DFT results

Hg10TcSiSe4S8 [#1], (10-1) slab by r2SCAN+rVV10 => surface formation energy 0.28 J/m^2
ordered Ge0.5Si0.5S2 [#82], (112) slab by DFT (r2SCAN) => surface formation energy 0.62 J/m^2
CsSc2Hf2N5 [C2/m], no spin by r2SCAN+rVV10 => crystal density 6.68 g/cm^3, atomization energy per atom 6.48 eV per atom
Li7BiSe2 [#194] by DFT (r2SCAN) => net spin moment 0.00 μ_B/atom
EuGa3Nb12O35F [#1] by DFT (r2SCAN) (remark: the magnetic order is undecided) => net spin moment 0.13 μ_B/atom
CsZr4Si4Te4 [#65] by r2SCAN+rVV10 => ΔH_f -0.99 eV per atom
CoIr2 [#194] by DFT (r2SCAN) => shear modulus μ 164 GPa, E 418 GPa
Tb2Co2I [#194] by DFT (r2SCAN) => ΔH_f -0.63 eV per atom
β-Si3N4 by DFT (r2SCAN) => bulk elastic modulus 255 GPa; vs experiment: bulk modulus = 234 GPa (β, ceramic, hot-pressed, textured)
TeO3 [#204] by r2SCAN+rVV10 => computed energy band gap 1.86 eV; vs experiment: TeO3 (R-3c): optical gap = 3.1 eV (at an unstated temperature, by diffuse reflectance)
ScHf6Pt7Ge7 [Imm2], neutral Hf vacancy by DFT (r2SCAN) => change in net spin moment caused by a single vacancy 0.00 μ_B
GaTiTeSe2Cl [P-3m1] by r2SCAN+D4 => bulk elastic modulus 25 GPa
Ba4Mn4MoO3(PO4)(P2O7)3 [P1] by r2SCAN+U => crystal density 4.26 g/cm^3, E_hull (compound itself excluded from the hull) 35 meV/atom
Gd16ScAl15O47 [#1] by DFT (r2SCAN) => shear modulus μ 117 GPa, E 292 GPa
Lu2MgGeO6 [#14], (11-2) slab, against: GaAs by DFT (r2SCAN) => E_vac − E_VBM (semilocal DFT) 7.43 eV, semilocal EA 1.93 eV
Y2MgZrO6 [P21/c] by hybrid DFT (HSE06) => net spin moment 0.00 μ_B/atom
LaPtAuSn2 [#11] by DFT (r2SCAN) => crystal density 10.89 g/cm^3, E_hull (compound itself excluded from the hull) -40 meV/atom, atomization energy per atom 4.78 eV per atom, electronic density of states at the Fermi level N(E_F) 0.34 per eV per atom
ordered In0.5Ga0.5F2 [#14], (11-1) slab by DFT (r2SCAN) => surface formation energy 0.37 J/m^2
VO2(OH)·H2O [#7] by hybrid DFT (HSE06) => computed energy band gap 3.76 eV
Zr2GeO6 [I41/a] by DFT (r2SCAN) => ΔH_f -3.10 eV per atom
K2Ba3Hf2O5ClF5 [#99], (100) slab by HSE06, as a correction to r2SCAN+rVV10 (remark: from the mean of two faces 0.6 eV apart; a learned potential puts a cut that couldn't be used 0.48 J/m² lower) => ionization energy I from DFT-HSE06 5.42 eV, HSE06 electron affinity 0.67 eV
Cd5Fe6O14 [Cmc21] by DFT (r2SCAN) => atomic volume 13.5 A^3/atom
As2S3 [R-3m] by vdW-DF-cx => crystal density 4.08 g/cm^3, E_hull (compound itself excluded from the hull) 18 meV/atom; vs experiment: As2S3 (monoclinic, P21/c): density = 3.43 g/cm³
Mg38HgS39 [#75], (100) slab by DFT (r2SCAN) => surface formation energy 0.58 J/m^2
NaCu2O4 [#13] by DFT (r2SCAN) => max. atomic moment 0.29 μ_B, saturation magnetisation μ_0M_s 0.00 T, E(lowest non-FM order) − E(FM) -3 meV per magnetic atom
LaCuSb2 [#129] by DFT-PBEsol => bulk elastic modulus 74 GPa
CsCl-type IrGa by RPA on RPBE's orbitals, for r2SCAN's lowest face => E_surf (RPA) 1.50 J/m^2
BeSiP2 [Pna21], (210) surface by r2SCAN+rVV10 => surface formation energy 1.29 J/m^2
ilmenite-type NaNbO3 by r2SCAN, of the electrons alone, at long wavelengths => RI 1.935, birefringence δ 0.385
Eu4ZrN4 [#166] by DFT (r2SCAN) => atomic volume 17.8 A^3/atom
NaCa6GdF16 [#187], gap: HSE06, wavelength: 589, thickness: 500 by r2SCAN with independent particles and HSE06's gap, where absorption reaches 1 per μm (remark: 0.33 eV above the gap) => absorption onset (α = 1 μm⁻¹) 8.58 eV
W10Ge10Si9 [#38] by DFT (r2SCAN) => atomic volume 15.0 A^3/atom